{"compound": "CaLaCu4Ge4", "space_group": "C2/m, no. 12", "method": "PBE", "density of states within about 0.2 eV of the Fermi energy [states/eV per atom]": 0.336}
{"compound": "WMo2S6", "space_group": "Cm, no. 8", "system": "Va_Mo^× (site 2 of 2), 27-atom cell", "method": "vdW-DF-cx", "remark": "doubtful: the moment doesn't fit the electron count, so bands are partly filled on this k-mesh", "calculated max. energy gap near E_F [eV]": 0.566, "calculated occupied-unoccupied gap [eV]": 0.000}
{"compound": "bismuthinite (Bi2S3)", "space_group": "Pnma, no. 62", "method": "PBE+D3(BJ)", "length of lattice vector a [Å]": 11.14, "cell parameter along the b axis [Å]": 3.977, "lattice constant c [Å]": 10.96, "ρ_calc [g cm⁻³]": 7.032, "mean nearest-neighbour distance [Å]": 2.688, "average spacing between neighboring layers [Å]": 5.571, "experiment": "a = 11.269, b = 3.972, c = 11.129 Å (diffraction, on the paper's own axes), density = 6.8 g/cm³ (bismuthinite)"}
{"compound": "CuAu-ordered GaSb0.5As0.5", "method": "PBE", "θ_D^el [K]": 275.4}
{"compound": "2H-WS2", "system": "ultrathin sheet, 1 layer", "method": "rev-vdW-DF2", "ionization energy [eV]": 5.92, "experiment": "WS2 (R3m): ionisation energy = 5.74 eV (film, 1 layer)"}
{"compound": "Ta5AuS", "space_group": "F-43m, no. 216", "system": "P_S, 1 in 4", "method": "PBE", "substitutional energy [eV]": -0.01}
{"compound": "Al3Sn", "space_group": "I4/mmm", "system": "(100) surface, 8.5 Å film", "method": "PBE", "workfunction [eV]": 4.01}
{"compound": "ZrTa5C6", "space_group": "P-3m1, no. 164", "system": "S_C (site 1 of 3), 1 in 24", "method": "PET-OMAD-S (machine-learned potential)", "substitutional energy [eV]": 0.90}
{"compound": "CuCr2Se4", "space_group": "I41/amd, no. 141", "system": "In_Cu, 1 in 4", "method": "PBE", "substitutional energy [eV]": -0.38}
{"compound": "SiO2", "system": "(110)-oriented film, about 12 Å thick", "method": "LDA", "conduction band minimum below the vacuum level [eV]": 4.24}
{"compound": "VNi2", "system": "(001)-oriented film, about 8 Å thick", "method": "LDA", "density of states within about 0.2 eV of the Fermi energy [states/eV per atom]": 1.415}
{"compound": "SnGe5S3Se3", "system": "ultrathin sheet", "method": "PBEsol", "mixing enthalpy ΔH_mix with respect to Sn2SSe and Ge2SSe in the same 2D structure [meV/atom]": -2.215}
{"compound": "ScGe2SbTe5", "space_group": "P3m1, no. 156", "system": "Bi_Sc, 1 in 4", "method": "rev-vdW-DF2", "length of lattice vector a [Å]": 4.241, "average distance from the dopant site to its 6 nearest neighbors [Å]": 3.130, "change in average atomic volume [%]": 1.654}
{"compound": "cubic LaH3", "method": "PBE+D3(BJ)", "remark": "doubtful: it includes the strain energy of another functional's geometry", "heat of formation [eV per atom]": -0.64}
{"compound": "cubic antiperovskite Ca3GeO", "space_group": "Pm-3m, no. 221", "method": "PBEsol", "volume [Å^3/atom]": 20.5, "experiment": "volume = 21.14 Å³/atom (diffraction)"}
{"compound": "CdAl2SnSb4", "space_group": "Cm, no. 8", "system": "(0 1 0)-oriented surface, 4.5 Å film", "method": "PBEsol", "conduction band minimum below the vacuum level [eV]": 4.07}
{"compound": "AuCuSn2", "space_group": "P312", "system": "(11-20) surface, 11.0 Å film", "method": "PBEsol", "γ_surf [J m⁻²]": 0.82}
{"compound": "strontiofluorite (SrF2)", "system": "(1 1 1)-oriented surface, 10.1 Å film", "method": "rev-vdW-DF2", "conduction band minimum below the vacuum level [eV]": 1.71}
{"compound": "Cu6Ir3Pt", "space_group": "P-6m2, no. 187", "system": "Pb_Pt, 14.3% Pb", "method": "PBEsol", "length of lattice vector a [Å]": 2.649, "lattice constant c [Å]": 21.33, "average distance from the dopant site to its 12 nearest neighbors [Å]": 2.792, "change in average atomic volume [%]": 0.820}
{"compound": "6R-CaSi2", "system": "Sr_Ca, 1 in 8", "method": "MACE-MPA-0 (machine-learned potential)", "substitutional energy [eV]": 0.16}
{"compound": "α-MgCl2", "system": "ultrathin sheet, 1 layer", "method": "r2SCAN+D4", "conduction band minimum below the vacuum level [eV]": 1.60}
{"compound": "half-Heusler TaFeSb", "system": "(1 1 0)-oriented surface, 6.2 Å film", "method": "PET-OMat-S (machine-learned potential)", "γ_surf [J m⁻²]": 1.90}
{"compound": "TiVSi4", "space_group": "P2/c, no. 13", "system": "(0 0 1)-oriented surface, 6.1 Å film", "method": "revPBE", "density of states within about 0.2 eV of the Fermi energy [states/eV per atom]": 0.613, "spin polarisation near the Fermi level [%]": 15.40, "maximum local spin moment [μB]": 1.360}
{"compound": "HfSiO4", "space_group": "I41/amd, no. 141", "system": "In_Hf, 1 in 6", "method": "PBE", "length of lattice vector a [Å]": 6.647, "lattice constant c [Å]": 6.034, "average distance from the dopant site to its 8 nearest neighbors [Å]": 2.280, "change in average atomic volume [%]": 1.250}
{"compound": "Mg3CuO4", "space_group": "Pm-3m, no. 221", "system": "Au_Cu, 1 in 4", "method": "PBEsol", "substitutional energy [eV]": 2.38}
{"compound": "NbCoSn", "space_group": "I-4m2, no. 119", "system": "Pt_Co, under -1.5% of biaxial strain in the (001) plane, 1 in 8", "method": "PBEsol", "substitutional energy [eV]": 0.28}
{"compound": "ordered Ge0.7Sn0.1Si0.2", "space_group": "Imm2, no. 44", "method": "PBE", "Ge7Si3–Ge7Sn3 mixing energy (Cm endmembers as reference) [meV/atom]": 22.44}
{"compound": "CuP2", "space_group": "P21/c, no. 14", "system": "Va_P^× (5-fold site), 24-atom cell, P-rich", "method": "LDA", "remark": "doubtful: it includes the strain energy of another functional's geometry", "defect formation energy [eV]": 2.64}
{"compound": "hexagonal La2O3", "system": "(0001)-oriented surface, 18.6 Å film", "method": "PBEsol0", "conduction band minimum below the vacuum level [eV]": 0.81, "experiment": "La2O3 (P-3m1): electron affinity = 1.9 eV"}
{"compound": "ordered AgTa0.5Nb0.5O3", "space_group": "R-3, no. 148", "system": "(11-20)-oriented surface, 10.9 Å film", "method": "LDA", "ionization energy [eV]": 5.95}
{"compound": "Li2SO", "space_group": "P63mc", "method": "MACE-MPA-0 (machine-learned potential)", "maximum zone-centre phonon frequency ω_max of the modelled cell [1/cm]": 718.0}
{"compound": "ordered Sn0.5Si0.5O2", "space_group": "Pmn21, no. 31", "system": "(1 0 0)-oriented surface, 5.9 Å film", "method": "PBEsol", "ionization energy [eV]": 7.54}